Measurements on UK2O4 (I4/mmm) find a volume of 17.62 Å³/atom (diffraction). We ran r²SCAN+rVV10 on UK2O4 [I4/mmm, no. 139] and found that its cell volume per atom is 17.5 Å^3/atom. We ran hybrid DFT (HSE06) on TlK2PO4 [Imm2, no. 44] and found that its cell volume per atom is 17.8 Å^3/atom.